First-principles data

According to r²SCAN, MgZn4O5 in No. 12 (under uniaxial strain of +2.25% in the [001] direction, other dimensions fixed) has an energy relative to the unstrained cell of 4.887 meV/atom and a uniaxial stress, positive in tension of 7.153 GPa.
At the LDA level, TlIn2P3 in No. 119 (remark: doubtful) shows a shear modulus (Hill average) of 28.82 GPa, a Young's modulus (Hill average) of 75.45 GPa, an elastic constant C11 of 110.4 GPa, an elastic constant C12 of 35.13 GPa, an elastic constant C13 of 52.89 GPa and an elastic constant C33 of 90.74 GPa.
At the PBE level, a 2D form of BSb (boron antimonide) (under an in-plane biaxial strain of +1%) shows an energy relative to the unstrained cell of 4.526 meV/atom and a mean in-plane stress, positive in tension of 1.167 N/m.
At the PBE level, Zn4SSe2Te in Aem2 shows a density of 4.990 g/cm³, a mean distance to the nearest neighbour of 2.456 Å, a lattice constant a of 8.182 Å, a lattice constant b of 8.173 Å and a lattice constant c of 11.53 Å.
At the PBEsol level, HfZr2NbO8 in No. 121 (remark: doubtful) shows a density of states within about 0.4 eV of the Fermi level of 0.336 states/eV per atom.
At the PBE level, La3Si2 in P4/mbm (-0.5% biaxial strain in the (110) plane) shows a volume of 27.8 Å³/atom.
At the r²SCAN level, MnFe2Al in I4/mmm shows a largest spin moment on one atom of 3.493 μB.
According to WC, Hf2TiC3 in No. 139 has a density of states within about 0.2 eV of the Fermi level of 0.139 states/eV per atom.
According to r²SCAN, PdAu in No. 227 has a density of states within about 0.4 eV of the Fermi level of 0.596 states/eV per atom and an energy relative to the R-3m order of -1.570 meV/atom.
At the PW91 level, Al4P3As in No. 8 shows a hole mass (harmonic mean over directions) of 0.317 m_e.
According to SevenNet-0 (machine-learned potential), FeB-type YNi (+0.75% isotropic strain within the (100) plane) has a volume of 20.3 Å³/atom. Experiment gives unstrained YNi (Pnma) a volume of 20.34 Å³/atom (diffraction).
At the PBEsol level, Zn2SeTe in No. 156 (at 2 GPa) (remark: without LO-TO splitting) shows a highest zone-center phonon of 224 cm-1.